First-principles data

| formula | symmetry | system | method | remark | result | experiment |
|---|---|---|---|---|---|---|
| AlInN2 | P-4m2 | +3% uniaxial deformation along [100] | SOGGA11 | doubtful | static dielectric constant 11.1 | - |
| Ti2CoAl3 | P4/mmm | keeping the Mn2CoAl3 lattice | GGA-PBEsol | - | lowest optical phonon at the zone centre (negative if imaginary) 187.5 cm⁻¹ | - |
| GaAlBiSb | Cc | +4.5% shear strain between [001] and [010] | SOGGA | without LO-TO splitting | highest zone-center phonon frequency 310 cm-1 | - |
| Au2InSn | I-4m2 | keeping the Au2PdSn lattice | GGA-PBEsol | - | mean distance to the nearest neighbour 2.906 Å; mean distance from the In site to its 12 nearest neighbours 2.909 Å | - |
| CaGeTe2 | Pm | - | MACE-MPA-0 (machine-learned potential) | - | volume 31.5 Å³/atom | - |
| MoPtNi2 | Pmm2 | - | r²SCAN | - | density 13.10 g/cm³; mean distance to the nearest neighbour 2.453 Å; lattice constant a 2.681 Å; lattice constant b 3.733 Å; lattice constant c 5.174 Å; shortest distance from Pt to another atom 2.525 Å | - |
| BaAuMg2Si | I4mm | - | r²SCAN | - | phonon-limited resistivity at 300 K 18.7 μΩ cm | - |
| LiSr2NSe | P4/mmm | - | GGA-PBEsol | - | formation energy -1.16 eV/atom | - |
| LiNbO3-type ZnSnO3 | R3c | - | MN15-L | - | calculated band gap 2.16 eV | band gap 3.4 eV |
| Cs4Cu4TeSe3 | Cm | - | GGA-PBEsol | - | mean electron effective mass 0.33 m_e | - |
| NaAlSbH | P63mc | - | CAM-B3LYP | - | lowest optical phonon at the zone centre (negative if imaginary) 37.29 cm⁻¹ | - |
| AlSiSe | R-3m | - | rVV10 | - | bulk modulus 40 GPa | - |
| Nb2Ag | I4/mcm | - | BEEF-vdW | - | volume 18.7 Å³/atom | - |
| HgZn3Se2Te2 | Cm | - | HSE | - | density 6.098 g/cm³; mean distance to the nearest neighbour 2.542 Å; lattice constant a 15.80 Å; lattice constant b 4.261 Å; lattice constant c 7.398 Å; β of the conventional cell 117.7 ° | - |
| Ba10LaMg | I4/mmm | - | r²SCAN | - | bulk modulus 9 GPa | - |
| AsPO2F2 | P1 | - | optB86b-vdW | doubtful: it includes the strain energy of another functional's geometry | energy of mixing from AsOF and POF in the Cc structure -16.98 meV/atom | - |
| MgCd2Se2Te | Imm2 | - | PBE0 | - | calculated band gap 2.64 eV | - |
| Mg3PtSi3Ge2 | P-62m | keeping the Mg3PtGa3Ge2 lattice | HSE | - | calculated band gap 0.00 eV | - |
| SrCu2O2 | I41/amd | +0.8% uniaxial deformation along [110] | r²SCAN | - | lattice constant a 5.472 Å; lattice constant c 9.778 Å; density 5.597 g/cm³; mean distance to the nearest neighbour 1.956 Å; shortest distance from O to its first shell of neighbours 1.833 Å; longest distance from O to its first shell of neighbours 1.833 Å | unstrained SrCu2O2 (I41/amd): a = 5.48, c = 9.82 Å, density 5.54 g/cm³ (single crystal, X-ray density, X-ray diffraction) |
| WRh | Pmma | - | optB86b-vdW | - | volume 14.6 Å³/atom | - |
| MoTa2V3C3 | P3m1 | - | HSE | - | formation energy -0.57 eV/atom | - |
| Mg2InGa | P4/mmm | - | r²SCAN | - | volume 20.6 Å³/atom | - |
| Sr4Br3Cl5 | Pm | under +1.8% shear between [100] and [010] | GGA-PBEsol | without LO-TO splitting | highest zone-center phonon frequency 202 cm-1 | - |
| AlN | P42/mnm | - | GGA-PBEsol | - | shear modulus (Hill average) 96.88 GPa; Young's modulus (Hill average) 248.5 GPa; elastic constant C11 262.4 GPa; elastic constant C12 146.1 GPa; elastic constant C13 128.9 GPa | AlN (P63mc): shear modulus 131 GPa (ceramic, average over several tests, plate impact tests), Young's modulus 345 GPa (bulk value) |
| TiSb2Rh9 | P-3m1 | on the lattice of TiV2Rh9 | rev-vdW-DF2 | - | calculated band gap 0.00 eV | - |
| Ag3LuBr6 | R3 | - | SevenNet-l3i5 (machine-learned potential) | - | volume 29.2 Å³/atom | - |
| hexagonal YSi2 | - | +1.6% uniaxial deformation along [0001] | SOGGA | - | volume 18.5 Å³/atom | unstrained YSi2 (P6/mmm): volume 17.53 Å³/atom (diffraction) |
| Ac4AsPH4Br2 | C2/m | - | GGA-PBEsol | - | bulk modulus 56 GPa | - |
| InAs | P4/nmm | - | DFT-LDA | - | lowest optical phonon at the zone centre (negative if imaginary) 56.94 cm⁻¹ | - |
| MgCd2ZnO4 | R3m | under +3.6% shear between [0001] and [11-20] | HSE | - | lowest optical phonon at the zone centre (negative if imaginary) 34.23 cm⁻¹ | - |
| BaMgNa2V2O8 | P-3 | - | DFT-LDA | - | formation energy -2.88 eV/atom | - |
| BaCuP | P63/mmc | - | HSE | doubtful | calculated smallest direct gap 0.936 eV | - |